First-principles data

TbCo2As2 [I4/mmm] was studied in r2SCAN (remark: 4f levels left out), where its computed energy gap equals 0.00 eV.
Within HSE06, Be3WN4 [I-42m] is found to have a computed energy gap of 4.44 eV.
Within HSE06, wurtzite BeTe [P63mc] is found to have a computed energy gap of 2.91 eV. Measurements on BeTe (zinc blende, F-43m) find a band gap of 2.8 eV (300 K, indirect, optical reflection).
Within HSE06+D3, InSbS3 [Pnma] is found to have a computed energy gap of 2.04 eV.
Within HSE06, K2Zn2ThSe3S2 [Cmcm] is found to have a computed energy gap of 2.21 eV.
Within HSE06, W18MoNS34 [P3m1] is found to have a computed energy gap of 1.04 eV.
ordered Ga0.5Al1.5O3 [P-1] was studied in HSE06, where its computed energy gap equals 5.78 eV. Measurements on Ga0.5Al1.5O3 (alloy, R-3c) find a band gap of 7.88 eV (film, XPS energy-loss onset).
ordered Hf0.5Ti0.5O2 [P21212] was studied in r2SCAN, where its computed energy gap equals 3.10 eV. In experiments on Hf0.5Ti0.5O2 (orthorhombic, Pbcn), the optical gap is 3.42 eV (film, annealed, indirect allowed transition, XPS Hf:Ti 0.38:0.62, optical absorption).
Within PBE0, YHO (yttrium hydride oxide) [P21/c] is found to have a computed energy gap of 5.46 eV. Experimentally, YHO (fcc) has an optical gap of 3.6 eV (film, direct allowed transitions, approximate value).
LiTaTe2 [P63/mmc] was studied in HSE06, where its computed energy gap equals 0.89 eV.
GdY2Sc3O6(O2)3 [Cm] was studied in HSE06, where its computed energy gap equals 5.32 eV.
Within HSE06, Sr6Bi2Se3 [C2/m] is found to have a computed energy gap of 0.39 eV.
CuMg11Ni12O24 [C2/m] was studied in r2SCAN+U, where its computed energy gap equals 0.85 eV.
Within HSE06, Cd2Zn2PSe2Br [Pc] is found to have a computed energy gap of 2.10 eV.
MgZnSnIrSbO8 [P212121] was studied in HSE06, where its computed energy gap equals 1.85 eV.
ScHfSi2 [Amm2] was studied in r2SCAN, where its computed energy gap equals 0.00 eV.
LaWSbO6 [Pna21] was studied in r2SCAN, where its computed energy gap equals 3.52 eV.
AlP (aluminum phosphide) [Pm-3n] was studied in DD-RSH-CAM, where its computed energy gap equals 2.61 eV. In experiments on AlP (F-43m), the band gap is 2.45 eV (300 K, indirect).
ordered AcSb0.5P0.5 [P63/mmc] was studied in HSE06, where its computed energy gap equals 0.06 eV.
MgZnTe2 [R3m] was studied in r2SCAN+rVV10, where its computed energy gap equals 1.88 eV.
Ir2N [P63/mmc] was studied in HSE06, where its computed energy gap equals 0.00 eV.
Within QSGW, La2SiO5 (lanthanum oxyorthosilicate) [P21/c] is found to have a computed energy gap of 8.09 eV. Measurements on it find an optical gap of 4.94 eV (undoped, indirect-allowed Tauc plot, diffuse reflectance).
TiTaMoC3 [Cmcm] was studied in r2SCAN, where its computed energy gap equals 0.00 eV.
Within DD-r2SCANH with spin-orbit coupling, HgBe3Te4 [I-42m] is found to have a computed energy gap of 1.78 eV.
Within HSE06, SrSn3O4 [P-62c] is found to have a computed energy gap of 2.39 eV.
ordered TlGaSe1.5S0.5 [Fmm2] was studied in DD-r2SCANH with spin-orbit coupling, where its computed energy gap equals 1.17 eV.
Li8Zr7N12 [C2/m] was studied in HSE06, where its computed energy gap equals 2.05 eV.
Within HSE06, ordered Hf0.75Zr0.25SiO4 [P-4m2] is found to have a computed energy gap of 6.56 eV.
BaPt4P6 [C2/c] was studied in HSE06, where its computed energy gap equals 0.99 eV.
Li3VSe4 [P-43m] was studied in HSE06, where its computed energy gap equals 2.45 eV.
Mo2NiRu [Pmmn] was studied in r2SCAN, where its computed energy gap equals 0.00 eV.
Within r2SCAN, Ni9ZnGa2 [P4/mmm] is found to have a computed energy gap of 0.00 eV.